Simulation summary

Zr5TaC6 (C2/m); r2SCAN meta-GGA; V/N 12.7 Å^3/atom
ZrVO4 (C2/m); r2SCAN+U; shear modulus of elasticity 49 GPa; Young's modulus 131 GPa
Rh1 Sb1 Se1 (P2₁3); DD-r2SCANH with spin-orbit coupling; E_g^dir − E_g (DD-r2SCANH) 0.36 eV
α-stannous telluride; HSE06 hybrid DFT; calculated bandgap 0.34 eV [experiment: SnTe (Fm-3m): band gap 0.2 eV]
stannite-type Cu₂ZnSiTe₄; AMSET without the carriers' screening of phonons (r2SCAN's bands fitted to HSE06's, with spin-orbit coupling); AMSET-predicted Seebeck coefficient α at 600 K for 10¹⁹ cm⁻³ electron doping -288 uV/K; polar optical phonon scattering rate of electrons in the pure crystal at 600 K 25.9 per ps
C3 Hf1 Nb2 (P-3m1); the Boltzmann equation for a metal (r2SCAN, scaled by Ziman's formula, with PBEsol's spin-orbit correction); Ziman resistivity ρ_e-ph at T = 77 K (r²SCAN plus SOC correction, if any) 3.31 μΩ cm
Ca3 Ga2 Pd2 (Pbcm); r2SCAN meta-GGA; shear modulus of elasticity 27 GPa; Young's modulus 71 GPa
Co1 Ga1 La2 O6 (R-3); HSE06 hybrid DFT; calculated smallest valence-to-conduction band separation at the same k-point 3.71 eV
cubic antiperovskite Mg₃AsN; HSE06 hybrid DFT; calculated bandgap 2.31 eV
monoclinic Fe₄Al₁₃; r2SCAN meta-GGA; K_0 127 GPa
LTO La₂NiO₄; HSE06, on the structure from r2SCAN+U; optical dielectric constant 4.61
F4 Mn3 O2 (P4₂/mnm); r2SCAN+U (remark: without scattering by spins); κ_L along a at 300 K (BTE, r2SCAN+U) 6.55 W/m-K; lattice thermal conductivity along the b axis at 300 K (BTE, r2SCAN+U) 6.55 W/m-K; κ_ph ∥ c (300 K, BTE, r2SCAN with Hubbard U) 11.34 W/m-K; r2SCAN+U Boltzmann-transport lattice thermal conductivity κ_l along the highest-κ direction at 300 K 11.34 W/m-K; κ_l,avg (300 K, isotopically pure, BTE, r²SCAN+U) 8.16 W/m-K